r2SCAN run on SnLi8GeO8 (space group Amm2, no. 38), shear strain of +4.5% between the [010] and [001] directions finished: calculated Eg^dir = 3.927 eV
HSE06 run on strontium tungsten oxide (SrW2O6) (space group C2/m, no. 12) finished: calculated Eg^dir = 2.555 eV
r2SCAN run on strontium lanthanum tin oxide (SrLa2SnO6) (space group R3, no. 146), +2% (0001) biaxial strain, out-of-plane dimension fixed finished: calculated Eg^dir = 4.116 eV
HSE06 run on wurtz-stannite GaCd2AgS4 finished: calculated Eg^dir = 2.235 eV; vs measured: band gap = 2.15 eV (300 K)
RS-DDH run on silver thallium zirconium sulfide (Ag3TlZrS4) (space group P-43m, no. 215) finished: calculated Eg^dir = 3.735 eV
DD-PBE0 run on ordered Ga0.625Al0.375P (space group Amm2, no. 38) finished: calculated Eg^dir = 2.154 eV
HISS run on HfSeTe (space group Immm, no. 71), at a pressure of 4.5 GPa (remark: doubtful) finished: calculated Eg^dir = 1.011 eV
HSE06+D3 run on Mg2CdI6 (space group C2/m) finished: calculated Eg^dir = 3.672 eV, harmonic average of the effective mass of holes over crystal directions = 0.740 m_0
mBJ run on Y2SiCrO8 (space group I-4) finished: calculated Eg^dir = 1.408 eV
r2SCAN run on Cd2PbSTe2 (space group Imm2, no. 44), biaxially strained by +1% in the (001) plane finished: calculated Eg^dir = 1.575 eV
HSE06 run on gold cobalt oxide (AuCoO2) (space group P63/mmc, no. 194), under uniaxial strain of -0.75% in the [0001] direction finished: calculated Eg^dir = 2.364 eV, elastic strain energy = 0.829 meV per atom, uniaxial stress (+ tensile, − compressive) = -3.251 GPa
HSE06+D3 run on CO2 (space group Pbcn), at 8 GPa finished: calculated Eg^dir = 8.769 eV
HSE06+D3 run on C4H5N3O2 (space group P1, no. 1), +3% axial strain along [100] at fixed cross-section finished: calculated Eg^dir = 3.454 eV, harmonic average of the effective mass of holes over crystal directions = 1.710 m_0
r2SCAN+D3(BJ) run on WCl6 (space group R-3), at 1.5 GPa finished: calculated Eg^dir = 1.780 eV
mBJ run on Zn3Mg2Se2O3 (space group P1, no. 1) finished: calculated Eg^dir = 2.676 eV
PBEsol+D3(BJ) run on Ga6InP3As4 (space group R3m, no. 160) finished: calculated Eg^dir = 0.704 eV